Computed values

Q: What does rev-vdW-DF2 give for I8 Pb3 Sn1 [P3m1]?
A: The computed lowest direct bandgap is 1.936 eV.

Q: What does GW (G0W0 from PBE) give for Al1 As1 Ga2 P2 [P3m1] (at 2 GPa)?
A: The computed lowest direct bandgap is 2.381 eV.

Task: estimate the HSE06 hybrid DFT result for Al1 B3 N2 P2 [Pmm2].
Answer: computed lowest direct bandgap 1.885 eV

Task: estimate the SCAN result for a sheet of BN.
Answer: computed lowest direct bandgap 5.301 eV

Task: estimate the r2SCAN meta-GGA result for alpha-Li$_{3}$N (+0.5% uniaxial strain along [0001]).
Answer: computed lowest direct bandgap 1.578 eV

Task: estimate the DFT (PBE) result for ordered CdS$_{0.75}$Se$_{0.25}$ [P3m1].
Answer: computed lowest direct bandgap 0.735 eV

Task: estimate the DFT (PBE) result for ordered In$_{1.5}$Ga$_{0.5}$O$_{3}$ [R3].
Answer: computed lowest direct bandgap 1.520 eV

Task: estimate the GW (G0W0 from LDA) result for InGaAlP3 [P3m1].
Answer: computed lowest direct bandgap 1.865 eV

Q: What does HSE06@PBE give for ordered Ge$_{0.25}$Si$_{0.75}$ [Pm] (-3% biaxial strain in the (001) plane)?
A: The computed lowest direct bandgap is 0.794 eV.

Task: estimate the DFT (PBEsol) result for SnC [P63mc] (+3% uniaxial strain along [1-100], other dimensions held).
Answer: computed lowest direct bandgap 0.658 eV

Q: What does PBE0@PBE give for Au4 Li12 O11 S1 [Amm2] (-0.75% uniaxial strain along [010])?
A: The computed lowest direct bandgap is 3.776 eV.

Q: What does r²SCANh give for Al5 As3 Ga1 P3 [P3m1] (at 2 GPa)?
A: The computed lowest direct bandgap is 2.627 eV.

Q: What does HSE06 hybrid DFT give for ordered Si$_{0.5}$Ge$_{0.5}$ [P3m1]?
A: The computed lowest direct bandgap is 1.257 eV.

Q: What does rev-vdW-DF2 give for Al1 B2 N3 [C2/m] (at 1.5 GPa)?
A: The computed lowest direct bandgap is 3.015 eV.

Task: estimate the PBE0@PBE result for ordered In$_{0.375}$Al$_{0.625}$N [P3m1] (+2.25% shear strain between [1-100] and [0001]).
Answer: computed lowest direct bandgap 2.111 eV

Q: What does r2SCAN meta-GGA give for ordered W$_{0.5}$Mo$_{0.5}$S$_{2}$ [Pm] (+1% biaxial strain in the (001) plane, other dimensions held)?
A: The computed lowest direct bandgap is 1.715 eV.
Experiment gives unstrained W0.5Mo0.5S2 (alloy, P63/mmc) a smallest direct gap of 1.92 eV (80 K, reflectance).

Q: What does DFT-LDA give for F3 Li1 Zn1 [Cmcm] (at 16 GPa)?
A: The computed lowest direct bandgap is 4.962 eV.

Task: estimate the HSE06@PBE result for Se2 Sn1 Zn1 [P$\bar{6}$m2].
Answer: computed lowest direct bandgap 0.975 eV

Q: What does HSE06@PBE give for I2 Mg1 O6 [P3]?
A: The computed lowest direct bandgap is 4.831 eV.

Q: What does HSE06@PBE give for Ba1 Ca1 O1 Se1 [P4/mmm] (at 4.5 GPa)?
A: The computed lowest direct bandgap is 3.096 eV.

Task: estimate the HSE06 hybrid DFT result for O2 Ti1 [I4$_{1}$/amd] (on the lattice of HfO2).
Answer: computed lowest direct bandgap 3.295 eV
Experimentally, unstrained O2 Ti1 (anatase, I41/amd) has a smallest direct gap of 3.5 eV.

Task: estimate the B3LYP result for O6 Sn1 Sr2 Ti1 [Fm$\bar{3}$m].
Answer: computed lowest direct bandgap 4.955 eV

Task: estimate the DFT (PBEsol) result for marcasite FeS$_{2}$.
Answer: computed lowest direct bandgap 1.152 eV

Task: estimate the GW (G0W0 from PBE) result for ordered MoSe$_{0.5}$Te$_{1.5}$ [P3m1] (remark: doubtful).
Answer: computed lowest direct bandgap 1.153 eV